Task: estimate the GGA-PBEsol result for Sr2Zn7Al in P-4m2.
Answer: crystal density 5.589 g/cm^3 and average distance from each atom to its closest neighbor 2.694 Å

Q: What does r2SCAN meta-GGA give for the indium copper titanium chloride InCuTiCl$_6$ in P312 ((0001)-plane biaxial strain: +0.75%)?
A: The mean atomic volume is 26 A^3/atom.

Task: estimate the r2SCAN meta-GGA result for the ytterbium scandium rhodium telluride YbScRh$_2$Te$_2$ in P$\bar{4}$m2 (remark: doubtful: two programs disagree under PBEsol).
Answer: electronic DOS in a window of about ±0.2 eV centered on the Fermi energy 0.535 states/eV per atom

Q: What does PET-OMat-S (machine-learned potential) give for Sc$_5$HfLi$_4$ intermetallic in P4/mmm (at the lattice parameters of Sc$_5$HfCu$_4$)?
A: The bulk modulus B$_0$ is 66 GPa.

Q: What does EAM (force field) give for Ti3Co2Cu3 in P-62m (remark: without LO-TO splitting)?
A: The highest phonon wavenumber at q = 0 (without LO–TO splitting) is 322 cm^-1.

Task: estimate the r2SCAN meta-GGA result for the lithium copper chloride Li$_3$CuCl$_4$ in R3m.
Answer: hole effective mass (harmonic mean over directions) 1.741 mₑ

Task: estimate the r2SCAN meta-GGA result for the iron oxide Fe$_9$O$_{10}$ in P$\bar{1}$ (remark: not the ground state).
Answer: mean atomic volume 10 A^3/atom

Task: estimate the r2SCAN meta-GGA result for the niobium molybdenum silicide Nb$_4$MoSi$_3$ in I4/mcm.
Answer: mean atomic volume 16 A^3/atom

Task: estimate the optB88-vdW result for HfSnSe4 in P-1 (P-1 order with 50% unlike pairs).
Answer: calculated bandgap energy 0.5 eV

Task: estimate the r²SCAN+D3(BJ) result for C$_{16}$H$_8$Se$_3$ in P2$_1$2$_1$2$_1$ (at the lattice parameters of C$_{16}$H$_8$S$_3$).
Answer: average distance from each atom to its closest neighbor 1.258 Å and average nearest-neighbor distance at the 2-coordinate Se site 1.863 Å

Task: estimate the GGA-PBEsol result for FeAu intermetallic in P4/mmm.
Answer: polycrystalline longitudinal elastic wave velocity v$_l$ 4.135 km/s, polycrystalline shear wave velocity 1.943 km/s and elastic-constant Debye temperature T$_D$ 267.4 K

Task: estimate the vdW-DF-cx result for ScHfCoZn in P4mm (spins ferromagnetic).
Answer: electronic DOS in a window of about ±0.4 eV centered on the Fermi energy 0.762 states/eV per atom and degree of spin polarisation around E$_F$ -2.86 %

Q: What does PET-OMat-S (machine-learned potential) give for Mo$_2$Rh$_3$Co$_3$ intermetallic in Amm2?
A: The bulk modulus B$_0$ is 236 GPa.

Q: What does r²SCANh give for monoclinic benzene (C$_6$H$_6$) in P2$_1$/c?
A: The calculated smallest direct gap is 5.285 eV.

Task: estimate the OFR2 result for ordered Mg$_3$Pd$_4$Sb$_{0.5}$As$_{0.5}$ in P2/m ((001)-plane biaxial strain: +1%).
Answer: electronic DOS in a window of about ±0.4 eV centered on the Fermi energy 0.346 states/eV per atom

Task: estimate the GGA-PBEsol result for ordered Cd$_{0.25}$Hg$_{0.5}$Zn$_{0.25}$S in C2.
Answer: ΔE relative to the I$\bar{4}$2m configuration -0.811 meV per atom

Q: What does AM05 give for the lanthanum nickel nitride La$_3$Ni$_2$N$_6$ in I4/mmm?
A: The electronic DOS in a window of about ±0.4 eV centered on the Fermi energy is 0.688 states/eV per atom.

Q: What does rMGGAC give for Rb$_2$GeBr$_3$Cl$_2$I in P1?
A: The effective mass of electrons is 0.65 mₑ.

Task: estimate the r2SCAN meta-GGA result for half-Heusler ThRhSb.
Answer: c$_{44}$ 37.21 GPa, Poisson's ratio (Voigt–Reuss–Hill average) 0.326, polycrystalline longitudinal elastic wave velocity v$_l$ 4.259 km/s, polycrystalline shear wave velocity 2.163 km/s and elastic-constant Debye temperature T$_D$ 246.5 K

Task: estimate the DFT-LDA result for Au$_3$Ag$_4$ intermetallic in I4/mmm.
Answer: calculated bandgap energy 0.0 eV

Q: What does HSE06 hybrid DFT give for Ta$_3$Ru$_2$ intermetallic in R$\bar{3}$m (at the lattice parameters of Mo$_3$Ru$_2$)?
A: The calculated bandgap energy is 0.0 eV.

Q: What does rSCAN give for the hafnium zirconium tungsten nitride Hf$_3$Zr$_2$WN$_6$ in P3m1?
A: The calculated bandgap energy is 0.0 eV.

Task: estimate the HISS result for Ti5Mo4Ru in P4/mmm.
Answer: calculated bandgap energy 0.0 eV

Q: What does PET-OMAD-S+D3(BJ) (machine-learned potential) give for Al4PAs3 in Amm2?
A: The bulk modulus B$_0$ is 77 GPa.

Task: estimate the SevenNet-0 (machine-learned potential) result for SbInF$_6$ in R$\bar{3}$ ((0001)-plane biaxial strain: -2.25%) (remark: doubtful: it relaxed to a cell whose proportions differ from the given one's by over 8%).
Answer: mean atomic volume 18 A^3/atom

Q: What does r2SCAN meta-GGA give for Pb$_5$CdSe$_3$Te$_3$ in P3m1 ((11$\bar{2}$0)-plane biaxial strain: -1.5%)?
A: The effective mass of electrons is 0.19 mₑ.

Task: estimate the DFT-LDA result for C4H4GaI3N2 in P-1 (+0.8% biaxial strain in the (001) plane).
Answer: hole effective mass (harmonic mean over directions) 2.304 mₑ

In the lab, C3H9ClSi (P21/m) shows a volume of 11.72 Å³/atom (157 K, diffraction).
Q: What does r²SCAN+D3(BJ) give for C$_3$H$_9$ClSi in P2$_1$/m?
A: The mean atomic volume is 11 A^3/atom.

Task: estimate the GGA-PBEsol result for ordered Cs$_{1.5}$Rb$_{0.5}$Se in Ibam (remark: doubtful).
Answer: hole effective mass (harmonic mean over directions) 2.366 mₑ

Q: What does r2SCAN meta-GGA give for Ni$_7$Sn intermetallic in P$\bar{6}$m2 ((0001)-plane biaxial strain: -1.2%)?
A: The calculated bandgap energy is 0.0 eV.

Task: estimate the HSE06 hybrid DFT result for Cd$_6$Zn intermetallic in R$\bar{3}$.
Answer: mean atomic volume 22 A^3/atom

Q: What does WC give for UPt$_2$Sn intermetallic in P6$_3$/mmc (biaxially strained by +2.4% in the (0001) plane, cell otherwise fixed)?
A: The electronic DOS in a window of about ±0.2 eV centered on the Fermi energy is 1.742 states/eV per atom, the degree of spin polarisation around E$_F$ is 49.25 % and the maximum site-projected spin moment is 1.434 μB.